DFT results

crystal & symmetry & system & theory & remark & result & observed \\
\hline
BaTiSi3O9 & P-6c2 & - & optB86b-vdW & - & K$_0$ 115 GPa & bulk modulus = 117.9 GPa (benitoite, low-pressure hexagonal, single crystal, single-crystal X-ray diffraction compression) \\
perovskite potassium cobalt trifluoride & Pm$\bar{3}$m & - & r²SCAN+D4 & the highest of several; with PBEsol+U's ε∞ & zone-center LO phonon frequency 523 cm^-1 & - \\
palladium (Pd) & - & - & RPBE & - & c$_{33}$ 175 GPa; c$_{44}$ 66.6 GPa; c$_{66}$ 66.6 GPa & C44 = 71.37 GPa (single crystal, 293 K, ultrasonic) \\
Tl$_2$TeBr$_6$ & P4/mnc & - & r²SCANh & - & calculated minimum direct band gap 3.00 eV & optical gap = 2.06 eV (optical) \\
ferrous sulphate (FeSO$_4$) & Pnma & - & hybrid DFT (HSE06) & - & volume per atom 12 Å^3/atom & volume = 11.81 Å³/atom (293 K, diffraction) \\
Nb2AlC MAX phase & P63/mmc & - & r²SCANh & the same as without the splitting, since it is a metal in r²SCANh & maximum phonon frequency at Γ with the non-analytical term correction 644 cm^-1 & - \\
1:2 ordered perovskite barium magnesium niobate & - & - & r²SCAN+D3 & - & volume per atom 14 Å^3/atom & volume = 13.65 Å³/atom (diffraction) \\
titanium beryllide (TiBe$_{12}$) & I4/mmm & - & vdW-DF2 & - & net magnetic moment μ 0.0 μB per atom & - \\
D023 hafnium trialuminide & - & - & PET-OMATPES (a learned potential that was trained on r²SCAN), at its own relaxed structure and not DFT's & - & formation energy per atom -0.4 eV/atom & formation enthalpy = -148 kJ/mol, or -0.3835 eV/atom (powder, 300 K, high-temperature direct drop calorimetry) \\
YMO (YMnO$_3$) & P6$_3$cm & - & MS2 & - & spin contribution to the Mn magnetic moment 3.09 μB & ordered moment = 2.9 μB (hexagonal, for Mn, 30 K, neutron powder diffraction) \\
columbite calcium metaniobate & - & - & B3LYP & of the electrons alone, at long wavelengths & refraction index 2.02; optical birefringence 0.119 & refractive index = 2.18 (fersmite, single crystal, greatest principal value) \\
alpha-tin & Fd$\bar{3}$m & - & DFT (r2SCAN) & - & c$_{33}$ 66.8 GPa; c$_{44}$ 32.8 GPa; c$_{66}$ 32.8 GPa & C44 = 36 GPa (gray tin (α), single crystal) \\
EuSe2 & I4/mcm & - & vdW-DF-cx & - & volume per atom 25 Å^3/atom & - \\
Li2In2GeSe6 & Cc & on the r2SCAN+rVV10 structure & r²SCAN0 & - & calculated electronic band gap 3.0 eV & optical gap = 2.3 eV (at an unstated temperature) \\
ErPdSb & F$\bar{4}$3m & - & r²SCAN+rVV10 & 4f levels left out & calculated minimum direct band gap 1.11 eV & - \\
rock-salt rubidium hydride & - & - & DFT (PBE) & - & formation energy per atom -0.2 eV/atom & formation enthalpy = -12 kcal/mol, or -0.26 eV/atom (rock-salt, 298 K) \\
Ti2GaN & P63/mmc & - & LAK & - & volume per atom 13 Å^3/atom & - \\
C-type scandium(III) oxide & - & - & DFT (PBE) & of the electrons alone, at long wavelengths & refraction index 2.14; optical birefringence 0.000 & refractive index = 1.994 (at 589 nm) \\
Ba$_2$ZrS$_4$ & I4/mmm & - & BLYP & - & length of lattice vector a 5.073 angstrom; unit-cell edge length c 16.081 angstrom & a = 4.854, c = 15.911 Å (single crystal, 100 K, single-crystal X-ray diffraction) \\
AlB2-type scandium diboride & - & - & r²SCAN+D3 & - & isotropic shear modulus 211 GPa; Young's modulus of a randomly oriented polycrystal 468 GPa; isotropic Poisson ratio ν 0.112; c$_{11}$ 527 GPa; c$_{12}$ 46.0 GPa; c$_{13}$ 66.7 GPa & Young's modulus = 480 GPa (experiment quoted from Levchenko et al.) \\
hercynite (iron(II) aluminate) & - & - & PBE0 & - & volume per atom 10 Å^3/atom & volume = 9.69 Å³/atom (diffraction) \\
BaSn2S5 & Pccn & - & optB88-vdW & - & length of lattice vector a 6.743 angstrom; unit cell dimension b 10.776 angstrom; unit-cell edge length c 11.341 angstrom & a = 6.674, b = 10.607, c = 11.394 Å (293 K, diffraction, on the paper's own axes) \\
tungsten hexachloride (WCl$_6$) & R$\bar{3}$ & - & PBE0 & - & length of lattice vector a 6.843 angstrom; unit-cell edge length c 18.284 angstrom & a = 6.088, c = 16.68 Å (α) \\
Na2SrGeS4 & R3c & - & AM05 & - & length of lattice vector a 23.717 angstrom; unit-cell edge length c 6.944 angstrom & a = 23.543, c = 6.946 Å (296 K, diffraction) \\